DFT results

* NaNCO in R3m, +2.4% uniaxial strain along [0001], other dimensions held: PBE0 calculated energy gap 6.6 eV
* Cd₅SSe₃Te in Imm2: r²SCAN calculated energy gap 0.9 eV
* InGa₃AlP₅ in R3m, ε_biax = +2.25% in the (0001) plane, all other strains zero: r²SCAN average nearest-neighbor distance 2.397 angstrom, shortest P–X distance (X in the first shell) 2.370 angstrom, largest P–ligand distance in the first coordination shell 2.569 angstrom
* Cd4SnS6 in Cc: PET-OMat-S+D3(BJ) (machine-learned potential) G_H 17.97 GPa, Young's modulus (Voigt–Reuss–Hill average) 46.41 GPa, Hill-averaged Poisson ratio 0.291, longitudinal wave speed c_L in a polycrystal 3.600 km s⁻¹, transverse wave speed c_T in a polycrystalline solid 1.954 km s⁻¹, Debye temperature from elastic constants 223.8 K
* ordered Bi₂Se₀.₇₅S₀.₂₅ in P3m1: PBEsol+D3 near-Fermi-level density of states (DOS, window half-width ≈ 0.4 eV) 0.413 states/eV per atom
* SnSiS2Se2, sheet: GGA-PBEsol (remark: doubtful) conduction band minimum below the vacuum level 6.0 eV
* Ba₂HgZnO₄ in P4/mmm, ε_biax = +2% in the (001) plane, all other strains zero: DFT-LDA (remark: doubtful: the gap is so narrow that the bands may be crossed or inverted) calculated smallest valence-to-conduction band gap at the same k-point 1.369 eV
* Os in P6₃/mmc, at 6 GPa: CHGNet 0.3.0 (machine-learned potential) V/N 14 Å³ per atom [experiment: Os (P63/mmc) at ambient pressure: volume 13.99 Å³/atom (diffraction)]
* MgTiO₃ in P4mm: LDA+U (remark: doubtful) hole conductivity effective mass (directional harmonic mean) 1.317 m_0
* CoRuCu in I4mm: GGA-PBE V/N 12 Å³ per atom
* Cd3Zn2Se5 in R3m, +1.5% biaxial strain in the (11-20) plane: GGA-PBEsol calculated energy gap 0.4 eV [experiment: Cd0.6Zn0.4Se (alloy, hexagonal wurtzite, P63mc): band gap 2.2 eV (film, 300 K, optical transmission)]
* MnHfSi in P6₃/mmc: GGA-PBEsol (remark: doubtful) density 9.973 g/cm^3, average nearest-neighbor distance 2.510 angstrom, a-axis lattice constant 4.098 angstrom, c-axis length 5.989 angstrom, average Mn-site bond length (3 nearest neighbors) 2.366 angstrom
* Ta3Nb2N5 in Amm2, -0.5% biaxial strain in the (001) plane: r²SCAN a-axis lattice constant 2.867 angstrom, lattice parameter b 2.928 angstrom, c-axis length 25.57 angstrom, density 12.36 g/cm^3, average nearest-neighbor distance 2.213 angstrom, shortest Nb–X distance (X in the first shell) 2.226 angstrom
* BiNbO4 in P-4m2: GGA-PBEsol (remark: doubtful) electron band mass 0.69 m_0
* TiSnS₂Se₂, free-standing 2D crystal: vdW-DF-cx (remark: doubtful) WF 5.9 eV
* Pb₂SrZr₃O₉ in P4/mmm: GGA-PBE (remark: without LO-TO splitting) top zone-centre optical mode 732 1/cm